DFT results

hexagonal MgZn2O3 [P63mc]
functional: HSE06@PBE
calculated direct band gap: 3.189 eV
experimental value: MgZn2O3 (alloy, P63mc): band gap 3.99 eV (film, optical transmission)

1T-TiSe2 [P-3m1], ε_biax = -1.2% in the (0001) plane
functional: PBE+D3(BJ)
frequency of the lowest Γ-point optical mode (negative values denote imaginary frequencies): 140.7 cm-1

cubic SbF3 [Pm-3m]
functional: PBEsol
calculated energy gap: 1.56 eV
experimental value: SbF3 (Ama2): optical gap 4.3 eV (UV-vis-NIR absorption edge)

monoclinic InVP2Cl2 [Pm], ε_biax = +1% in the (100) plane
functional: rev-vdW-DF2
cell parameter a: 4.439 Å
b-axis lattice constant: 3.440 Å
c-axis lattice parameter: 8.299 Å
ρ: 3.915 g/cm³
⟨dNN⟩: 2.448 Å
shortest bond length from Cl to its first coordination sphere: 2.347 Å

TiSiC2 [R3m]
functional: PET-OMAD-S (machine-learned potential)
mean atomic volume: 11.6 Å³ per atom

cubic CdMgGa4O8 [F-43m], ε_biax = -1% in the (001) plane
functional: PBEsol
ρ: 5.897 g/cm³
⟨dNN⟩: 2.001 Å
shortest bond length from O to its first coordination sphere: 1.983 Å
distance from O to its farthest first-shell neighbor: 2.099 Å
strain component in the direction normal to (001): 1.338 %

molybdite (MoO3)
functional: HSE06@PBE
calculated energy gap: 3.35 eV
experimental value: optical gap 3.0 eV (optical absorption)

tetragonal YAl7N8 [P4/mmm], at 1.5 GPa
functional: PET-OMAD-S (machine-learned potential)
mean atomic volume: 9.2 Å³ per atom

ZrWGe2Si2 [C2]
functional: PBEsol
DOS within ~0.2 eV of EF: 0.347 states/eV per atom

hexagonal ZrN [P63/mmc], +3% biaxial strain parallel to (0001), zero out-of-plane strain
functional: PET-OMAD-S (machine-learned potential)
energy difference ΔE with respect to the unstrained lattice: 34.58 meV atom⁻¹
average in-plane stress (σxx + σyy)/2 (tensile > 0): 15.08 GPa

rhombohedral InAlSn2O6 [R3], ε_biax = +0.5% in the (0001) plane
functional: PBEsol
calculated energy gap: 1.14 eV

tetragonal Ru4HfZrSi4 [P4/mmm]
functional: r2SCAN
calculated energy gap: 0.00 eV

α-Sn
functional: PBE
cell parameter a: 6.644 Å
ρ: 5.378 g/cm³
⟨dNN⟩: 2.877 Å
experimental value: a = 6.49 Å (α (grey, cubic)), density 5.75 g/cm³ (grey tin, 293 K)

trigonal In8TeS3Se4 [P3m1], uniaxial strain ε = -2% along [1-100]
functional: r²SCAN+D3(BJ)
energy difference ΔE with respect to the unstrained lattice: 2.309 meV atom⁻¹
uniaxial stress σ (positive in tension): -1.246 GPa

hexagonal HfZrN2 [P-6m2]
functional: vdW-DF-cx
remark: doubtful: it includes the strain energy of another functional's geometry
enthalpy of formation: -2.15 eV atom⁻¹

monoclinic Ti2V2CN [C2/m]
functional: PBEsol
calculated energy gap: 0.00 eV

trigonal Ga2B2N3P [P3m1]
functional: PBEsol
enthalpy of formation: -0.46 eV atom⁻¹

orthorhombic Nb3MoRu5Co3 [Pmm2], uniaxial strain ε = +2% along [001]
functional: LDA
mean atomic volume: 13.5 Å³ per atom

trigonal GeMo3C3Sn [P3m1], at 20 GPa
functional: PBE
cell parameter a: 3.379 Å
c-axis lattice parameter: 11.30 Å
ρ: 7.653 g/cm³
⟨dNN⟩: 2.043 Å
shortest bond length from C to its first coordination sphere: 1.936 Å
distance from C to its farthest first-shell neighbor: 2.198 Å

rock salt ScP [Fm-3m]
functional: LAK
mean atomic volume: 19.3 Å³ per atom
experimental value: volume 18.74 Å³/atom (diffraction)

orthorhombic SnGe2O6 [C222]
functional: PBEsol
mean atomic volume: 18.3 Å³ per atom

orthorhombic ZrTiSi2 [Pmc21], +2% [100] uniaxial strain, lateral dimensions fixed
functional: LDA
⟨dNN⟩: 2.537 Å
shortest bond length from Zr to its first coordination sphere: 2.624 Å
distance from Zr to its farthest first-shell neighbor: 2.840 Å

trigonal In2Ga3AlN6 [P3m1]
functional: GFN1-xTB (tight binding)
remark: without LO-TO splitting
highest Γ-point phonon frequency: 537 cm-1

rhombohedral MgPt2In3 [R3m]
functional: PBE
DOS within ~0.2 eV of EF: 0.444 states/eV per atom

hexagonal GeNi4O7 [P63]
functional: PBE+U
highest spin moment of any atom: 1.770 μ_B

monoclinic GaTaS2Se2 [Pm]
functional: r²SCAN+D3(BJ)
remark: doubtful
directionally averaged hole effective mass (harmonic mean): 0.298 m₀

LaGdO2S [P3m1]
functional: MACE-MPA-0 (machine-learned potential)
Voigt–Reuss–Hill shear modulus: 53.53 GPa
Hill Young's modulus EH: 137.1 GPa
elastic constant C11: 166.8 GPa
elastic constant C12: 75.71 GPa
elastic constant C13: 68.42 GPa
elastic constant C33: 178.2 GPa

tetragonal TiAg [P4/nmm], lattice fixed to that of TiCd
functional: PBEsol
remark: doubtful
average vF: 2.255 10⁵ m/s

K3NaMnO4 [C2/c]
functional: r2SCAN
magnetization M: 0.00 μB per atom

monoclinic Cd3ZnSe4 [P21], +1.5% [001] uniaxial strain, lateral dimensions fixed
functional: HSE06@PBE
calculated direct band gap: 1.519 eV

ScInN2 [C2/m]
functional: AM05
mean atomic volume: 12.0 Å³ per atom

monoclinic In5PAs3Sb [Cm]
functional: PET-MAD-S 1.6 (machine-learned potential)
K0: 55 GPa